Calculated properties

Q: What does PET-OMAD-S (machine-learned potential) give for ordered Ge<sub>0.25</sub>Si<sub>0.75</sub>O<sub>2</sub> (P3, No. 143)?
A: The volume per atom is 16 Å³ per atom.

Q: What does PBE+D3(BJ) give for NbWS<sub>2</sub>Te<sub>2</sub> (P3m1, No. 156) (uniaxial [11-20] strain of -1.5%)?
A: The density of states within about 0.2 eV of the Fermi energy is 0.664 states/eV per atom, the strain energy per atom is 2.463 meV per atom and the uniaxial stress (tension positive) is -2.289 GPa.

Q: What does WC give for GeSn3C6 (Cm)?
A: The density of states within about 0.2 eV of the Fermi energy is 0.234 states/eV per atom.

Task: estimate the PET-OMat-S+D3(BJ) (machine-learned potential) result for Sc<sub>2</sub>AlN<sub>3</sub> (I4/mmm, No. 139) ((110) plane strained biaxially by -2.4%) (remark: without LO-TO splitting).
Answer: highest Γ-point phonon frequency 779 cm-1

Q: What does PBE+SOC give for ordered Si<sub>0.5</sub>Ge<sub>0.5</sub> (P6<sub>3</sub>/mmc, No. 194) (remark: doubtful: it includes the strain energy of another functional's geometry)?
A: The total energy with respect to the Cm structure is 329.5 meV per atom.

Q: What does DFT (LDA) give for B2 VRu (remark: doubtful; without LO-TO splitting)?
A: The highest Γ-point phonon frequency is 89 cm-1.

Task: estimate the DFT-PBE result for a 2D form of SnO (strained +2% along both in-plane axes).
Answer: electron affinity 2.5 eV

Task: estimate the PET-OMAD-S (machine-learned potential) result for Ga2TeS (P4/mmm).
Answer: G<sub>H</sub> 26.49 GPa, Hill Young's modulus E<sub>H</sub> 69.69 GPa, elastic stiffness coefficient c<sub>11</sub> 101.4 GPa, elastic stiffness coefficient c<sub>12</sub> 45.03 GPa, elastic stiffness coefficient c<sub>13</sub> 40.07 GPa and elastic stiffness coefficient c<sub>33</sub> 113.1 GPa

Task: estimate the DFT-PBE result for CsPbBr2Cl (P4/mmm).
Answer: calculated minimum direct energy gap 1.835 eV
Experiment gives CsPbBr2Cl (alloy, Pnma) a band gap of 2.59 eV.

Task: estimate the PET-OMAD-S (machine-learned potential) result for BaHfInSi<sub>2</sub> (Cmmm, No. 65).
Answer: ΔH<sub>f</sub> -0.3 eV atom⁻¹

Task: estimate the PBE+U result for AgMnNbO<sub>4</sub> (P4<sub>1</sub>22, No. 91).
Answer: largest single-site spin moment (m<sub>max</sub>) 4.590 Bohr magnetons

Q: What does DFT-PBEsol give for BaBeTe<sub>2</sub> (R-3m, No. 166)?
A: The electron band mass is 0.37 m0.